DFT results

DFT-LDA predicts that PbAl2 [P-3m1] has an average volume per atom of 21.1 Å3/atom.

PBE+D3(BJ) predicts that a (11-20) slab of AlGa2B2P5 [R3m, No. 160] (5.4 Å thick film) has a work function of 4.92 eV.

GGA-PBEsol gives Cd substituting for In (Cd_{In}) (site 1 of 2) in AlGaInN3 [P3m1, No. 156] (1 out of 6) a cell length a of 3.251 angstrom, a c-axis lattice parameter of 16.15 angstrom, a mean dopant–neighbour distance over the 4 closest atoms of 2.177 angstrom and an atomic volume change ΔΩ/Ω0 of -0.297 %.

MACE-MPA-0 (machine-learned potential) gives Si substituting for Al (Si_{Al}) (site 2 of 3) in Al3Ga4As7 [R3m, No. 160] (1 out of 9) a substitution energy of 1.12 eV.

r2SCAN+rVV10 gives Cr3Ge [Pm-3n, No. 223] a near-Fermi-level density of states (DOS, window half-width ≈ 0.4 eV) of 0.705 states/eV per atom.

r2SCAN+D3(BJ) gives S substituting for N (S_{N}) (site 4 of 4) in Mg2GeSiN4 [Pc, No. 7] (1 out of 16) a calculated widest DOS gap near the Fermi level EF of 3.142 eV and a calculated HOMO-LUMO energy gap ΔEHL of 0.000 eV.

PBE+D3(BJ) predicts that an ultrathin sheet of rhombohedral MoS2 (thickness of 3 layers) (remark: doubtful) has an ionisation energy of 5.32 eV. Experimentally, MoS2 (2H monolayer, P63/mmc) has an ionisation energy of 6.02 eV (monolayer, UPS).

WC gives an ultrathin sheet of tetragonal PbO (1 monolayer) a calculated E_gap of 2.71 eV. Experimentally, bulk PbO (tetragonal alpha-PbO, P4/nmm) has a band gap of 1.9 eV (optical measurement).

GGA-PBE gives PtNi19Mg3B6 [Imm2, No. 44] (remark: doubtful) a near-Fermi-level density of states (DOS, window half-width ≈ 0.4 eV) of 0.719 states/eV per atom.

GGA-PBE gives the (10-10) surface of wurtzite AlN [P63mc] (8.1 Å film) a surface energy γ of 2.09 J/m^2.

PBE+D3(BJ) predicts that the neutral Se vacancy (V_{Se}) (site 2 of 6) in ZrHf3Se6Te2 [Pm, No. 6] (24-atom simulation cell) has an average nearest-neighbor outward relaxation at the defect site of 0.059 angstrom and a largest host-atom relaxation distance of 0.117 angstrom.

GGA-PBEsol gives PbHg3Na4Li8 [Pm-3m, No. 221] an average volume per atom of 20.2 Å3/atom.

HSE06@PBE gives a (0001) slab of ordered Si0.5Ge0.5 [P6_3/mmc, No. 194] (19.3-Å-thick slab passivated with hydrogen) a calculated E_gap of 1.39 eV. Measurements on Si0.5Ge0.5 (alloy, amorphous) find an optical gap of 1.45 eV (film, hydrogenated a-Si,Ge:H, about 50 at.% Ge, glow discharge, Tauc plot).

GGA-PBE predicts that a (110) slab of Zr2CN [P4/mmm, No. 123] (11.5 Å thick film) has a density of states at the Fermi level of 0.233 states/eV per atom.

PW91 predicts that a (11-20) slab of Ga2S3 [R-3c, No. 167] (6.2 Å thick film) has an electron affinity χ of 5.04 eV.

r2SCAN meta-GGA predicts that the (11-20) surface of Si3C [P3m1] (8.4 Å film) has a surface energy γ of 0.70 J/m^2.

DFT-LDA gives neutral H at an interstitial site (H_{i}) in WNbS3Se [P3m1, No. 156] (vs. pure elements, 24 atoms/cell) (remark: doubtful: it includes the strain energy of another functional's geometry) a defect formation energy of -0.64 eV.

PET-OMAD-S+D3(BJ) (machine-learned potential) predicts that SnMg4Si3N8 [P3m1, No. 156] has a formation energy of -0.90 eV atom⁻¹.

DFT-LDA gives a (100) slab of PbSiGe2 [Pmn2_1, No. 31] (6.3 Å thick film) (remark: doubtful: it includes the strain energy of another functional's geometry) a surface energy γ of 0.72 J/m^2.

GGA-PBE predicts that a (110) slab of B2 AlNi (18.2 Å thick film) has a near-Fermi-level density of states (DOS, window half-width ≈ 0.2 eV) of 0.469 states/eV per atom.

PBE+D3(BJ) gives Pb substituting for Bi (Pb_{Bi}) in TaBiS4 [P-6m2, No. 187] (1 out of 4) (remark: doubtful) a c-axis lattice parameter of 12.11 angstrom and an atomic volume change ΔΩ/Ω0 of -0.988 %.

DFT-LDA predicts that Sn substituting for B (Sn_{B}) in a sheet of BN (1 out of 16) (remark: doubtful) has an electron affinity χ of 5.08 eV.

rev-vdW-DF2 predicts that a neutral Co vacancy (site 1 of 2) in Co3NiSi8 [I4/mmm] (24-atom cell) has a near-Fermi-level density of states (DOS, window half-width ≈ 0.4 eV) of 0.281 states/eV per atom.

DFT-LDA predicts that a neutral Pt-on-Ni antisite defect (Pt_{Ni}) (site 2 of 5) in Ni5Pt2IrSi8 [Pm, No. 6] (vs. pure elements, 32 atoms/cell) (remark: doubtful: it includes the strain energy of another functional's geometry) has a defect formation energy of -0.29 eV.

PET-OMAD-S+D3(BJ) (machine-learned potential) gives AgYSe2 [P3m1, No. 156] a formation energy of -1.16 eV atom⁻¹.

GGA-PBEsol predicts that a (001) slab of Mo2W [Fmmm, No. 69] (6.7 Å thick film) has a mean nearest-neighbour distance of 2.655 angstrom, a separation of the film's two opposite outermost atomic planes of 4.286 angstrom and a separation of the closest pair of atoms of 2.655 angstrom.

GGA-PBE gives a (100) slab of Al4CuRu [P4/nmm, No. 129] (6.2 Å thick film) a surface energy γ of 1.32 J/m^2.

PBE+D3(BJ) gives Pb substituting for In (Pb_{In}) in InTe [P6_3/mmc, No. 194] (doped at 1 in 16, biaxially strained by -1.2% in the (0001) plane) a substitution energy of 0.89 eV.

DFT-LDA predicts that CoMnSi [Pnma, No. 62] has a magnetic moment of 0.73 Bohr magnetons per atom.

GGA-PBEsol gives Pb substituting for Ga in alpha-HGaO2 [Pnma] (12.5% Pb) a cell length a of 10.02 angstrom, a b of 3.054 angstrom, a c-axis lattice parameter of 4.519 angstrom, a mean dopant–neighbour distance over the 6 closest atoms of 2.277 angstrom and an atomic volume change ΔΩ/Ω0 of 6.109 %.

DFT-LDA predicts that neutral H at an interstitial site (H_{i}) in ordered Hf0.25Zr0.75O2 [I-42m, No. 121] (vs. pure elements, 24 atoms/cell) (remark: doubtful: it includes the strain energy of another functional's geometry) has a defect formation energy of 2.11 eV.

GGA-PBEsol predicts that CdZn2Mg3Te6 [Cm, No. 8] has a compression modulus of 41 GPa.